Calculated properties

## hcp Cd (P63/mmc), +2% biaxial strain in the (0001) plane
LDA results
lowest optical phonon at the zone centre (negative if imaginary): 41.55 cm⁻¹

## ZnS (P3m1, trigonal), -3.6% uniaxial strain along [0001]
PBEsol results
theoretical band gap: 2.0 eV
lab value: unstrained ZnS (F-43m): band gap = 3.7 eV (295 K, optical transmission)

## Mn2NCl (P3m1, trigonal), spins alternating (11-20) planes
revTPSS results
remark: doubtful: it includes the strain energy of another functional's geometry
energy relative to the ferromagnetic start: -174.8 meV per Mn atom

## Sn4Ni3Co3TeS3 (Cm, monoclinic), -0.8% uniaxial strain along [010]
PET-OMAD-S (machine-learned potential) results
energy relative to the unstrained cell: 0.334 meV/atom
uniaxial stress, positive in tension: -0.843 GPa

## Li2Mg (Fd-3m, cubic), +1% biaxial strain in the (001) plane
SevenNet-0 (machine-learned potential) results
volume: 20 Å³/atom

## NiGeAs (F-43m)
MACE-MPA-0 (machine-learned potential) results
lowest optical phonon at the zone centre (negative if imaginary): 144.9 cm⁻¹

## AlCu2Ag (Imm2, orthorhombic), -1.6% uniaxial strain along [001]
EAM (force field) results
energy relative to the unstrained cell: 0.465 meV/atom
uniaxial stress, positive in tension: -0.611 GPa

## ordered GaInSe0.5Te2.5, two-dimensional structure
HSE06 results
theoretical smallest direct gap: 0.968 eV

## ordered PbHf0.5Ti0.5O3 (I4/m, tetragonal), -0.8% biaxial strain in the (001) plane
HSE06 results
theoretical smallest direct gap: 3.577 eV

## Hf2V3N5 (R-3m)
PBEsol results
density of states within about 0.2 eV of the Fermi level: 0.662 states/eV per atom

## AlIn2As3 (P3m1, trigonal), -3.6% uniaxial strain along [11-20]
optB86b-vdW results
energy relative to the unstrained cell: 8.780 meV/atom
uniaxial stress, positive in tension: -2.936 GPa

## ordered W0.5Mo0.5SSe (P-6m2, hexagonal), -2.4% biaxial strain in the (0001) plane
rev-vdW-DF2 results
lowest optical phonon at the zone centre (negative if imaginary): 26.14 cm⁻¹

## Ag3BSe3 (R-3c, rhombohedral)
SevenNet-0 (machine-learned potential) results
remark: doubtful: it relaxed to a cell whose proportions differ from the given one's by over 8%; without LO-TO splitting
highest zone-center phonon frequency: 657 cm-1

## ordered Hf0.25Ti0.75O2 (P-42m, tetragonal)
PBEsol results
volume: 10 Å³/atom

## NiPtSi (P6_3/mmc, hexagonal)
PET-OMat-S (machine-learned potential) results
remark: without LO-TO splitting
highest zone-center phonon frequency: 369 cm-1

## Sn2CoMn (Fm-3m, cubic), -1.6% biaxial strain in the (111) plane
LAK results
remark: not the ground state
net magnetic moment: 1.2 μB/atom

## Sb4Se3S3, sheet
HSE06@PBE results
theoretical smallest direct gap: 1.917 eV

## ordered Mo0.5W0.5AlN2 (P3m1, trigonal), +0.75% uniaxial strain along [0001]
SevenNet-0 (machine-learned potential) results
energy relative to the unstrained cell: 0.572 meV/atom
uniaxial stress, positive in tension: 2.134 GPa

## Ir2TiTa (P4/mmm, tetragonal)
PBE results
remark: doubtful
mean Fermi velocity: 4.056 10⁵ m/s

## Hf2ZrSiO8 (Pm, monoclinic)
PET-OMat-S (machine-learned potential) results
volume: 12 Å³/atom

## ordered Sc0.25Al0.75N (P3m1, trigonal), at 4 GPa
PBEsol results
lattice constant a: 3.178 Å
lattice constant c: 10.17 Å
density: 3.396 g/cm³
mean distance to the nearest neighbour: 1.903 Å
shortest distance from Al to its first shell of neighbours: 1.876 Å
longest distance from Al to its first shell of neighbours: 1.916 Å

## Ni3Co3FeMn (P-4m2, tetragonal), -3% biaxial strain in the (001) plane
MEAM (force field) results
energy relative to the unstrained cell: 17.97 meV/atom
mean in-plane stress, positive in tension: -8.907 GPa

## arsenopyrite FeAsS, -0.75% biaxial strain in the (001) plane
HSE06 results
theoretical smallest direct gap: 1.746 eV
lab value: unstrained FeAsS (P21/c): band gap = 0.78 eV

## GaTi2 (P6_3/mmc, hexagonal), at 2.5 GPa
LDA results
change in volume: -1.687 %